Computed values

formula & symmetry & system & theory & remark & result & measured \\
\hline
Al$_{3}$BP$_{4}$ & R3m & - & GFN1-xTB (tight binding) & - & volume 19.2 Å³/atom & - \\
NbVS$_{2}$Se$_{2}$ & P3m1 & pressure: 1.5 GPa & PBE+D3(BJ) & - & magnetic moment 0.15 μB/atom & - \\
TiAlO3 & R3c & +3% uniaxial strain along [1-100], other dimensions held & PBEsol & doubtful & energy relative to the unstrained cell 9.356 meV/atom & - \\
TlIn$_{3}$P$_{4}$ & P3m1 & - & PBEsol & - & formation energy -0.09 eV/atom & - \\
Sc3AlGaN5 & Cm & - & PBE & doubtful: it includes the strain energy of another functional's geometry & formation energy -1.53 eV/atom & - \\
YC$_{2}$ (yttrium dicarbide) & I4/mmm & - & PBE & - & volume 11.2 Å³/atom & - \\
WSiC2 & P3m1 & P3m1 order with 12% unlike pairs & SevenNet-l3i5 (machine-learned potential) & - & formation energy 0.12 eV/atom & - \\
CaMg$_{2}$Bi$_{2}$ & P$\bar{3}$m1 & - & PBE+D3(BJ) & - & shear modulus (Hill average) 24.86 GPa; Young's modulus (Hill average) 61.73 GPa; elastic constant C11 74.81 GPa; elastic constant C12 27.38 GPa; elastic constant C13 22.26 GPa & - \\
Ca$_{3}$BiVO$_{7}$ & I4mm & - & PBE & - & lattice constant a 4.138 Å; lattice constant c 20.19 Å; density 4.729 g/cm³; mean distance to the nearest neighbour 2.079 Å & - \\
ZrHf2C2Si & P3m1 & -1.2% biaxial strain in the (0001) plane & PBEsol & - & volume 14.2 Å³/atom & - \\
Cu2SnMoTe6 & R3 & - & PBE & - & calculated band gap 0.00 eV & - \\
MnO$_{2}$ (manganese(IV) oxide) & Pa$\bar{3}$ & AFM, alternating (001) planes & PBE+U & - & magnetic moment 0.00 μB/atom & - \\
WMoN$_{2}$ & P$\bar{6}$m2 & - & PET-OMat-S (machine-learned potential) & - & volume 10.2 Å³/atom & - \\
Ti$_{4}$HfCN$_{4}$ & R3m & -2.25% (0001) biaxial strain, out-of-plane dimension fixed & PBEsol & - & mean distance to the nearest neighbour 2.102 Å; shortest distance from Hf to its first shell of neighbours 2.168 Å; longest distance from Hf to its first shell of neighbours 2.175 Å & - \\
TaSiC$_{2}$ & P3m1 & - & PET-OMat-S (machine-learned potential) & - & shear modulus (Hill average) 84.85 GPa; Young's modulus (Hill average) 222.1 GPa; elastic constant C11 340.5 GPa; elastic constant C12 105.9 GPa; elastic constant C13 115.9 GPa; elastic constant C33 393.4 GPa & - \\
MnPt$_{6}$Ni$_{5}$ & P4/mmm & (001) biaxial strain, ε = +2% & PBE & - & strain normal to the (001) plane -2.690 % & - \\
FePt$_{3}$ & P4/mmm & (001) biaxial strain, ε = +1% & PBEsol & - & density of states within about 0.4 eV of the Fermi level 0.947 states/eV per atom; largest spin moment on one atom 3.239 μB; energy relative to the unstrained cell 2.633 meV/atom; mean in-plane stress, positive in tension 2.839 GPa & unstrained FePt3 (phase not stated): ordered moment = 3.3 μB (for Fe) \\
GeSe (germanium(II) selenide) & - & sheet, cell parameters taken from GeS & PBEsol & - & electron affinity 3.52 eV & - \\
BaAuInAs$_{2}$ & P3m1 & under uniaxial strain of +3% in the [0001] direction & PBEsol & - & mean transverse strain -0.471 % & - \\
HfVTi$_{2}$O$_{8}$ & Cmm2 & +1% (100) biaxial strain, out-of-plane dimension fixed & optB86b-vdW & - & magnetic moment 0.08 μB/atom & - \\
Ca$_{2}$Ni$_{6}$P$_{5}$ & I4/mmm & under uniaxial strain of +1.5% in the [001] direction & PBEsol & - & mean transverse strain -0.426 % & - \\
Sb (elemental antimony) & P6$_{3}$/mmc & - & rSCAN & - & density of states within about 0.2 eV of the Fermi level 0.658 states/eV per atom; mean Fermi velocity 11.29 10⁵ m/s; energy relative to the R-3m structure 419.2 meV/atom & - \\
B3 hafnium(III) nitride & - & +2% (110) biaxial strain, out-of-plane dimension fixed & PBE & - & calculated band gap 0.00 eV & unstrained HfN (Fm-3m): band gap = 0 eV (a metal, no gap) \\
YPtZn & I4mm & - & PBEsol & - & density of states within about 0.2 eV of the Fermi level 0.447 states/eV per atom; mean Fermi velocity 5.205 10⁵ m/s & - \\
ZrS$_{2}$ (zirconium disulphide) & - & sheet, ΔL/L$_{0}$ = +4.8% along the in-plane direction orthogonal to a shortest lattice vector, other dimensions clamped & HSE06@PBE & - & electron affinity 4.73 eV & - \\
AlB$_{5}$P$_{6}$ & Amm2 & - & r²SCAN+D3(BJ) & - & density of states within about 0.4 eV of the Fermi level 0.050 states/eV per atom & - \\
half-Heusler LuNiBi & F-43m & on the lattice of MgNiBi & SevenNet-l3i5 (machine-learned potential) & - & lowest optical phonon at the zone centre (negative if imaginary) 118.3 cm⁻¹ & - \\
CdCl2 & P-4m2 & - & PET-OMAD-S+D3(BJ) (machine-learned potential) & - & energy relative to the R-3m structure 104.7 meV/atom & - \\
CdZnSSe & P3m1 & (0001) biaxial strain, ε = +1.2% & PBE+D3(BJ) & - & energy relative to the unstrained cell 2.196 meV/atom; mean in-plane stress, positive in tension 1.238 GPa & - \\
Pt$_{3}$RuGeSi$_{3}$ & Pm & pressure: 16 GPa & optB88-vdW & - & volume 14.4 Å³/atom & - \\
Ir$_{2}$PtNiSi$_{4}$ & Amm2 & - & PET-OMat-S (machine-learned potential) & - & shear modulus (Hill average) 70.31 GPa; Young's modulus (Hill average) 188.8 GPa; Poisson's ratio (Hill average) 0.343; longitudinal speed of sound in a polycrystal 5.054 km/s; transverse speed of sound in a polycrystal 2.473 km/s; elastic Debye temperature 346.9 K & - \\
LiBGeO$_{4}$ & I$\bar{4}$ & (001) biaxial strain, ε = +1.2% & HSE06@PBE & - & calculated band gap 6.63 eV & - \\